First-principles data

Measurements on unstrained NiFe (alloy, Fm-3m) find an ordered moment of 2.6 μB (for Fe, neutron diffuse scattering). DFT (LDA) predicts that tetrataenite (NiFe) (+1% biaxial strain in the (001) plane) has an electronic DOS in a window of about ±0.2 eV centered on the Fermi energy of 0.684 states/eV per atom, a Fermi-surface average of v$_{F}$ of 4.105 10⁵ m/s, a spin polarization around the Fermi energy of -30.21 % and a highest spin moment of any atom of 2.470 μB. PBE+D3(BJ) predicts that CaH$_{2}$O$_{2}$ (P$\bar{3}$m1, no. 164) (+3% biaxial strain in the (0001) plane) has an ε$_{⊥}$ (normal to the (0001) plane) of -1.645 %. DFT (LDA) gives CoAgAl2 (P4/mmm) (spins alternating (001) planes) an electronic DOS in a window of about ±0.4 eV centered on the Fermi energy of 0.423 states/eV per atom, a highest spin moment of any atom of 0.415 μB and a ΔE vs. the FM-initialized calculation of -2.59 meV per Co atom. DFT-PBEsol gives Na$_{2}$H (P$\bar{3}$m1, no. 164) a cell volume per atom of 21 A^3/atom. PBE+D3 gives 2H-silver gallate (-2.4% biaxial strain in the (0001) plane) a hole effective mass m$_{h}$* harmonically averaged over directions of 1.300 m₀. DFT-PBEsol gives Ga$_{2}$AlN$_{3}$ (P3m1, no. 156) a lattice parameter a of 3.158 Å, a unit-cell edge length c of 15.37 Å, a ρ$_{calc}$ of 5.215 g cm⁻³, an average nearest-neighbor distance of 1.920 Å, a distance from aluminum to the closest atom in its first coordination shell of 1.896 Å and a maximum first-shell bond length around aluminum of 1.915 Å. DFT-PBEsol predicts that Al4P2AsSb (Pmm2) (at 6 GPa) has a cell volume per atom of 21 A^3/atom. SevenNet-0 (machine-learned potential) gives ThVB$_{4}$ (Cmmm, no. 65) a modulus of rigidity (Hill average) of 81.63 GPa, a Young's modulus (Voigt–Reuss–Hill average) of 218.4 GPa, a polycrystalline Poisson's ratio ν (Hill average) of 0.338, a v$_{L}$ (polycrystal) of 6.355 km s⁻¹, a polycrystalline transverse sound velocity of 3.145 km s⁻¹ and a Debye characteristic temperature from elastic data of 473.5 K. DFT (LDA) predicts that HfSn$_{3}$O$_{8}$ (I$\bar{4}$2m, no. 121) has a calculated E$_{g}$ of 1.8 eV. In experiments on YNbO4 (C2/c), the band gap is 4.1 eV. DFT-PBE predicts that YNbO4 (P21/c) has a calculated E$_{g}$ (direct) of 2.093 eV. DFT-PBEsol predicts that hcp osmium has a lowest optical phonon frequency at Γ (imaginary shown as negative) of 167.6 cm⁻¹. rigid-ion Morse (force field) predicts that Zn$_{2}$NiO$_{3}$ (P$\bar{3}$m1, no. 164) (-2% biaxial strain in the (0001) plane) has a strain energy E$_{s}$ of 9.460 meV/atom and a mean in-plane normal stress in the tension-positive convention of -8.590 GPa.